1. cubic YbO (space group No. 225): r²SCAN volume 13.6 Å³/atom; vs lab value: volume = 14.35 Å³/atom (diffraction)
2. cubic Cs₂NaGdH₆ (space group No. 225): r²SCAN+rVV10 volume 19.5 Å³/atom
3. monoclinic Li₂Ag₈Be₅Ge₄SiS₂₀ (space group No. 5): HSE volume 19.5 Å³/atom
4. tetragonal NiRh₂O₆ (space group No. 136): r²SCAN volume 9.9 Å³/atom
5. Mg11ZnP4N4 (space group P1): r²SCAN volume 14.3 Å³/atom
6. rhombohedral La₇IrO₁₂ (space group No. 148): HSE volume 16.6 Å³/atom
7. orthorhombic NaHgCl₃ (space group No. 62): r²SCAN+rVV10 volume 25.9 Å³/atom
8. trigonal Ca₄Ta₂O₉ (space group No. 158): r²SCAN volume 13.1 Å³/atom